| Formula | Space group | experiment | Theory | Volume [Å³ per atom] |
|---|---|---|---|---|
| Cu₂Pt₅W | #139 | - | r2SCAN | 14.4 |
| C₆H₈BaO₁₀S₂ | #2 | volume = 10.71 Å³/atom (193 K, diffraction) | r2SCAN+rVV10 | 10.6 |
| CuLuSrTeSe₂ | #63 | - | r2SCAN+rVV10 | 25.7 |
| HfPo₂ | #164 | - | r2SCAN+rVV10 | 33.1 |
| AuCeGe | #186 | volume = 22.79 Å³/atom (diffraction) | r2SCAN | 23.2 |
| Ga₄V₈CN₃ | #164 | - | r2SCAN | 11.6 |
| GaIr₂Mg₃ | #227 | - | r2SCAN | 16.8 |
| Sc₇Y₃ | #12 | - | r2SCAN | 27.8 |
| Hf2CSb | P63/mmc | - | r2SCAN | 17.3 |
| C₆H₁₂CoN₈O₈ | #2 | volume = 10.49 Å³/atom (123 K, diffraction) | r2SCAN+rVV10 | 9.9 |
| Pa3Be2Si4 | C2/m | - | r2SCAN | 17.6 |
| UBa₂Tl₃Te₆ | #12 | - | r2SCAN+rVV10 | 38.8 |
| Ti4IrC2 | Cmcm | - | r2SCAN | 12.9 |
| AlGa₂CuLa | #119 | - | r2SCAN | 19.1 |
| Co₄TiMg | #216 | - | r2SCAN | 12.8 |
| WK₂F₇ | #15 | - | r2SCAN+U | 16.5 |
| CoMg₂NaH₈ | #164 | - | r2SCAN | 9.9 |
| NaPbCrF6 | P-31c | - | r2SCAN+U | 14.9 |
| RbCmSiS₄ | #62 | - | r2SCAN+rVV10 | 25.5 |
| IrRhVMg | #99 | - | r2SCAN | 14.3 |
| TaCoTe₂ | #14 | volume = 22.21 Å³/atom (298 K, diffraction) | r2SCAN+rVV10 | 22.8 |
| Sn₃Ni₂Y | #139 | - | r2SCAN | 20.5 |
| CuBaTe₂ | #129 | - | r2SCAN+rVV10 | 30.4 |
| SnCoTcTi | #216 | - | r2SCAN | 14.7 |
| SnInTi₆ | #200 | - | r2SCAN | 18.4 |
| ZrTi5Al3 | P63/mcm | - | r2SCAN | 17.2 |
| Al₄Co₂Sc₅ | #55 | - | r2SCAN | 17.8 |
| IrLa₆P₂Se₃ | #12 | - | r2SCAN+rVV10 | 27.8 |
| YbLiFr₂I₆ | #225 | - | r2SCAN+rVV10 | 41.6 |
| C₁₀H₁₂N₂O₁₁S₂U | #2 | - | r2SCAN+rVV10 | 10.5 |
| CeY3Ru3 | R3m | - | r2SCAN | 21.9 |
| NpZnPb₂O₆ | #14 | - | r2SCAN+U | 14.0 |